Computed values

DFT-r2SCAN run on Ag2PSe4 (space group Cmcm, No. 63) finished: E_form = -0.05 eV atom⁻¹
r²SCAN+rVV10 run on PbBi2O4 (space group C2/m) finished: in-plane conduction-band effective mass = 0.90 m_e, conduction-band density-of-states effective mass = 1.5 m_e, effective DOS N_c (T = 300 K) = 4.5e+19 cm^-3, CB1–CB2 separation = 0.32 eV, m_h* = 1.6 m_e, hole eff. mass (in-plane) = 1.2 m_e
DFT-r2SCAN run on Ca2Pd4Zn5 (space group Fmmm, No. 69) finished: R(450 nm) = 50 %, R(550 nm) = 62 %, R(633 nm) = 70 %, R(650 nm) = 70 %
DFT-r2SCAN run on aluminum tantalate (space group Pnc2, No. 30) finished: valence-band separation E_v1 − E_v2 = 0.27 eV
r²SCAN+U run on TlCeNiF6 (space group P-31c) finished: magnetisation μ_0M = 0.21 T
DFT-r2SCAN run on MnRu5Si4 (space group P4/mmm, No. 123) finished: DOS at the Fermi level = 0.28 per eV per atom
DFT-r2SCAN run on Y2IrAl (space group P21/m) finished: width of the energy range where the principal components of Re ε differ in sign = 0.00 eV, absorptive part ε_2 of the interband dielectric function averaged from 800 to 2500 nm = 44
DFT-r2SCAN run on Ca2FeRhSn4 (space group Amm2, No. 38) finished: compression modulus = 65 GPa
DFT-r2SCAN run on Pt2Zn3 (space group Fdd2, No. 43) finished: Zn–Zn nearest-neighbor distance = 2.58 Å, NN Pt–Zn separation = 2.60 Å
DFT-r2SCAN run on Co4Si2Zr (space group P4_2/mnm, No. 136) finished: interband part of Im ε(ω) at a photon energy of 0.5 eV = 65, interband part of Im ε(ω) at a photon energy of 0.75 eV = 42, interband part of Im ε(ω) at a photon energy of 1 eV = 37, interband part of Im ε(ω) at a photon energy of 1.25 eV = 37, interband part of Im ε(ω) at a photon energy of 1.5 eV = 34, interband part of Im ε(ω) at a photon energy of 2 eV = 25
DFT-r2SCAN run on AuSb2Sc5 (space group Pbam, No. 55) finished: computed E_g (with SOC) = 0.00 eV
DFT-r2SCAN run on GeNi6V (space group P4/mmm, No. 123) finished: Ni–Ni nearest-neighbor distance = 2.47 Å, NN V–Ni separation = 2.47 Å, NN Ni–Ge separation = 2.49 Å
DFT-r2SCAN run on SrIrP (space group P213) finished: interband part of Im ε(ω) at a photon energy of 0.5 eV = 21, interband part of Im ε(ω) at a photon energy of 0.75 eV = 18, interband part of Im ε(ω) at a photon energy of 1 eV = 26, interband part of Im ε(ω) at a photon energy of 1.25 eV = 25, interband part of Im ε(ω) at a photon energy of 1.5 eV = 17, interband part of Im ε(ω) at a photon energy of 2 eV = 13
r²SCAN+rVV10 run on C7H12Cl3NO4 (space group P-1) finished: hull distance = 210 meV atom⁻¹, cohesive energy per atom = 4.29 eV atom⁻¹, crystal density = 1.67 g/cm3
DFT-r2SCAN run on CrZn5 (space group P-62m, No. 189) finished: volume = 14.3 Å3/atom
DFT-r2SCAN run on GeNa3S3 (space group P2_1/c, No. 14) finished: volume = 22.6 Å3/atom
DFT-r2SCAN run on Nb6RhSn (space group Pm-3, No. 200) finished: principal component of the electric field gradient at the niobium site = -7.44 ×10²¹ V/m², η_Q(Nb) = 0.83, magnitude of C_Q(Nb) = 57.5 MHz, highest Nb NQR frequency = 9.03 MHz, principal component of the electric field gradient at the rhodium site = 0.00 ×10²¹ V/m², principal component of the electric field gradient at the tin site = 0.00 ×10²¹ V/m²
DFT-r2SCAN run on ordered Hf0.5Ti0.5Rh (space group P4/mmm, No. 123) finished: real part of the dielectric constant at a wavelength of 633 nm = 2.0, absorptive part ε_2 of the complex permittivity for 633 nm light = 22
DFT-r2SCAN run on SSeY (space group P2_1/c, No. 14) finished: principal component of the electric field gradient at the yttrium site = -3.71 ×10²¹ V/m², η_Q(Y) = 0.52, principal component of the electric field gradient at the selenium site = 37.7 ×10²¹ V/m², η_Q(Se) = 0.05, principal component of the electric field gradient at the sulfur site = -3.74 ×10²¹ V/m², η_Q(S) = 0.32
DFT-r2SCAN run on Ca3ScSe6Y2 (space group C2/m, No. 12) finished: orbital-resolved DOS at E_F for Ca 3d (eV⁻¹ per Ca atom) = 0.27, orbital-resolved DOS at E_F for Y 4d (eV⁻¹ per Y atom) = 0.90, orbital-resolved DOS at E_F for Sc 3d (eV⁻¹ per Sc atom) = 1.62, orbital-resolved DOS at E_F for Se 4p (eV⁻¹ per Se atom) = 0.057
DFT-r2SCAN run on Ta5TiW4 (space group P4/mmm, No. 123) finished: Ti 3d electron count per atom (filled states) = 2.9, Ti 3d-band center vs. E_F (occupied states) = -1.15 eV, Ta 5d electron count per atom (filled states) = 4.0, Ta 5d-band center vs. E_F (occupied states) = -2.03 eV, W 5d electron count per atom (filled states) = 5.0, W 5d-band center vs. E_F (occupied states) = -2.05 eV
DFT-r2SCAN run on Ni15RhZn4 (space group P4/mmm, No. 123) finished: mean net atomic charge of Ni from Bader analysis = -0.06 e, mean net atomic charge of Rh from Bader analysis = -0.29 e, mean net atomic charge of Zn from Bader analysis = 0.31 e
DFT-r2SCAN run on Li2O7P2Pd (space group Imma, No. 74) finished: valence-band separation E_v1 − E_v2 = 0.69 eV
DFT-HSE06 run on Cl2FMnRb (space group P4/mmm, No. 123) finished: computed band gap = 5.53 eV
DFT-r2SCAN run on Au2Ga4Na (space group Pnma, No. 62) finished: mean net atomic charge of Na from Bader analysis = 0.85 e, mean net atomic charge of Au from Bader analysis = -1.08 e, mean net atomic charge of Ga from Bader analysis = 0.33 e
r²SCAN+rVV10 run on zirconium ditelluride (space group C2/m, No. 12) finished: intraband plasma frequency = 2.68 eV, rms band velocity at the Fermi level = 5.12 ×10⁵ m/s, ρλ = 36.8 ×10⁻¹⁶ Ω m², minimum unscreened plasma frequency = 1.46 eV, maximum plasma energy ħω_p = 3.19 eV, resistivity scaling figure of merit ρλ for the best axis = 25.6 ×10⁻¹⁶ Ω m²
DFT-HSE06 run on GaO6SbSr2 (space group Fm-3m, No. 225) finished: computed smallest direct gap = 2.96 eV, computed E_g (with SOC) = 2.96 eV, computed minimum direct band gap with spin-orbit coupling = 2.96 eV; vs measured: GaO6SbSr2 (I4/m): band gap 3.52 eV (powder, 295 K, diffuse reflectance)
r²SCAN+rVV10 run on C13H13BrO4S (space group P-1, No. 2) finished: computed smallest direct gap = 3.62 eV
r²SCAN+rVV10 run on Rb2STeTl (space group P2_1/m, No. 11) finished: CIE L* = 48, CIELAB a* = 1, b* coordinate in CIELAB colour space = -7, chroma C* = 7
DFT-r2SCAN run on Na2Ca2Ta3O10 (space group I4/mmm) finished: intraband plasma frequency = 2.54 eV, rms band velocity at the Fermi level = 6.37 ×10⁵ m/s, ρλ = 50.0 ×10⁻¹⁶ Ω m², minimum unscreened plasma frequency = 0.05 eV, maximum plasma energy ħω_p = 3.11 eV, resistivity scaling figure of merit ρλ for the best axis = 33.4 ×10⁻¹⁶ Ω m²
r²SCAN+rVV10 run on C18H20CuN4O6 (space group P-1) finished: elastic modulus c24 = -1.1 GPa, elastic modulus c25 = -2.6 GPa, elastic modulus c26 = 0.7 GPa, elastic modulus c34 = -2.4 GPa, elastic modulus c35 = -9.0 GPa, elastic modulus c36 = 3.0 GPa
DFT-HSE06 run on C6H16Br4CuN2 (space group P-1, No. 2) finished: computed smallest direct gap = 2.17 eV